Crystal & Space group & System & measured & Theory & Remark & Result \\
\hline
ordered In₀.₇₅Al₀.₂₅Sb₀.₅As₀.₅ & C2 & +0.8% biaxial strain in the (100) plane & - & r2SCAN meta-GGA & - & a-axis lattice constant 13.77 Å; cell length b 6.286 Å; lattice parameter c 6.278 Å; mass density 5.232 g cm⁻³; nearest-neighbor distance averaged over all atoms 2.602 Å; shortest center-to-vertex distance in the In coordination polyhedron 2.661 Å \\
zinc-blende InP & F-43m & - & volume = 25.41 Å³/atom (diffraction) & DFT-LDA & - & cell volume per atom 24.7 Å^3/atom \\
L12 FePt₃ & - & - & density = 18.41 g/cm³ (isoferroplatinum, calculated from X-ray cell), a = 3.9 Å (cP4) & DFT (PBEsol) & not the ground state & mass density 18.56 g cm⁻³; nearest-neighbor distance averaged over all atoms 2.727 Å; a-axis lattice constant 3.856 Å; average nearest-neighbor distance at the 12-coordinate Pt site 2.727 Å \\
manganese gallium nitride (Mn₃GaN) & P4/mmm & on the lattice of Mn3NiN & - & AM05 & - & magnetization M 0.00 μ_B/atom \\
WTiLi₂O₆ & R3 & -0.75% uniaxial strain along [0001] & - & DFT (PBE) & - & average Poisson strain 0.180 % \\
ordered AlSe₀.₅S₀.₅ & R3m & - & - & PBE+D3(BJ) & - & formation enthalpy -0.78 eV/atom \\
gallium nitride (GaN) & - & two-dimensional structure & - & HSE06 hybrid DFT & - & theoretical E_g 3.41 eV \\
Fe₆LuGe₃Si₃ & P6̄m2 & spins alternating (0001) planes & - & r2SCAN meta-GGA & - & magnetization M 0.00 μ_B/atom \\
Al₃AsSb₂ & Cm & - & - & DFT (PBE) & doubtful: it includes the strain energy of another functional's geometry & formation enthalpy -0.24 eV/atom \\
GaBP₂ & R3m & -3% biaxial strain in the (0001) plane & - & PET-OMat-S+D3(BJ) (machine-learned potential) & - & strain energy E_s 19.42 meV/atom; avg. in-plane stress (+ = tension) -7.116 GPa \\
ordered MnSe₀.₅Te₀.₅ & C222 & +2% uniaxial strain along [001] & - & DFT (PBE) & - & max. atomic spin moment m_s 3.906 μ_B \\
ordered W₀.₅Mo₀.₅Te₂ & P3̄m1 & +0.75% biaxial strain in the (0001) plane & - & HSE06@PBE & - & theoretical E_g 1.08 eV \\
scheelite hafnium germanate & - & +2.25% uniaxial strain along [110] & - & SevenNet-0 (machine-learned potential) & - & strain energy E_s 3.597 meV/atom; uniaxial stress (tension positive) 4.852 GPa \\
PbSnO3 & Cmcm & on the lattice of PbGeO3 & - & MACE-MPA-0+D3(BJ) (machine-learned potential) & - & shear modulus (VRH average) 69.96 GPa; Hill-averaged Young's modulus 188.2 GPa; Hill-averaged Poisson ratio 0.345; polycrystalline longitudinal sound velocity 5.462 km s⁻¹; transverse acoustic velocity v_T in polycrystalline form 2.658 km s⁻¹; Debye temperature derived from elastic moduli 382.7 K \\
Cr2CO & R-3m & - & - & DFT-LDA & not the ground state & formation enthalpy -0.72 eV/atom \\
BaSe2 & I4/mmm & - & - & DFT (PBEsol) & doubtful: it relaxed to a cell whose proportions differ from the given one's by over 8%; without LO-TO splitting & highest-frequency Γ mode without LO–TO splitting 271 cm⁻¹ \\